Computed values

compound & space group & theory & result & expt. \\
\hline
Sm5Si3C & P63/mcm & r²SCAN & λ$_{dip}$ (reflectance) 700 nm; dip reflectance 41 % & - \\
Ag$_{2}$H$_{2}$O$_{7}$P$_{2}$ & Fddd, no. 70 & r2SCAN shifted to the HSE06 gap & refractive index n (λ → ∞) 1.70; optical dielectric constant 2.88; real refractive index (589 nm) 1.71; static electronic birefringence 0.021; optical anisotropy Δn (589 nm) 0.022; Abbe's number 59 & - \\
GaMnO$_{5}$Sr$_{2}$ & Ima2, no. 46 & r2SCAN+U & largest sphere-integrated spin magnetic moment 3.26 μB; mean spin splitting ⟨ΔE$_{s}$⟩ of the filled bands (topmost 1 eV) 0.015 eV; average spin splitting in the lowest 1 eV of unoccupied states 0.00 eV; energy of the most stable non-altermagnetic spin configuration with respect to the most stable altermagnetic one 0.2 meV per magnetic atom & ordered moment = 3.16 μB (for Mn, neutron powder diffraction) \\
CsOsO3N & Pnma & r²SCAN & Cs 5p orbital occupancy per atom 6.0; normalized first moment of the occupied Cs 5p projected density of states about the VBM -5.64 eV; Os 5d orbital occupancy per atom 4.7; normalized first moment of the occupied Os 5d projected density of states about the VBM -4.86 eV; O 2p orbital occupancy per atom 4.7; normalized first moment of the occupied O 2p projected density of states about the VBM -2.33 eV & - \\
La4Pd5Pt2 & P2/m & r²SCAN & mean atomic volume 22.5 Å3/atom & - \\
Br$_{6}$KLiNp & P$\bar{3}$1c, no. 163 & r2SCAN+rVV10 & magnetic moment 0.00 μB per atom & - \\
AuCs$_{2}$F$_{6}$Rb & Fm$\bar{3}$m, no. 225 & r²SCAN & magnetic moment 0.00 μB per atom & - \\
rutile rhodium dioxide & - & r²SCAN & ρλ along the worst axis 16.2 ×10⁻¹⁶ Ω m²; degree of spin polarization of the current -33 % & - \\
Cl$_{2}$La$_{3}$Si$_{3}$ & C2/m, no. 12 & r2SCAN+rVV10 & mean Bader charge on lanthanum atoms 1.56 e; mean Bader charge on silicon atoms -1.02 e; mean Bader charge on chlorine atoms -0.80 e & - \\
Cl$_{4}$FrTl$_{3}$ & Cmmm, no. 65 & r2SCAN+rVV10 & computed bandgap energy 3.10 eV & - \\
B$_{4}$C$_{3}$Rh$_{4}$Y$_{3}$ & I4/mmm, no. 139 & r²SCAN & imaginary dielectric function ε$_{2}$ (interband only) at 0.5 eV 29; imaginary dielectric function ε$_{2}$ (interband only) at 0.75 eV 27; imaginary dielectric function ε$_{2}$ (interband only) at 1 eV 26; imaginary dielectric function ε$_{2}$ (interband only) at 1.25 eV 23; imaginary dielectric function ε$_{2}$ (interband only) at 1.5 eV 19; imaginary dielectric function ε$_{2}$ (interband only) at 2 eV 15 & - \\
MoRu$_{3}$ & Pmm2, no. 25 & r²SCAN & Mo-site V$_{zz}$ 2.71 ×10²¹ V/m²; EFG asymmetry parameter η at the Mo site 0.72; magnitude of the Mo quadrupole coupling constant 1.44 MHz; highest zero-field quadrupole resonance frequency of the Mo nuclei 0.400 MHz & - \\
NbPd$_{2}$ & Immm, no. 71 & r²SCAN & 44 component of the elastic stiffness tensor in Voigt notation 124 GPa; 55 component of the elastic stiffness tensor in Voigt notation 51.7 GPa; 66 component of the elastic stiffness tensor in Voigt notation 114 GPa & - \\
Nb$_{3}$TaTi & C2/m, no. 12 & r²SCAN & 450 nm reflectance 52 %; 550 nm reflectance 50 %; 633 nm reflectance 55 %; 650 nm reflectance 58 % & - \\
BaBi2CuS4 & Cmcm & r2SCAN+rVV10 & mean atomic volume 24.3 Å3/atom & - \\
Nb$_{3}$S$_{6}$Sr & P6$_{3}$/mcm, no. 193 & r²SCAN & NN Nb–S separation 2.48 Å; NN Sr–S separation 2.96 Å & - \\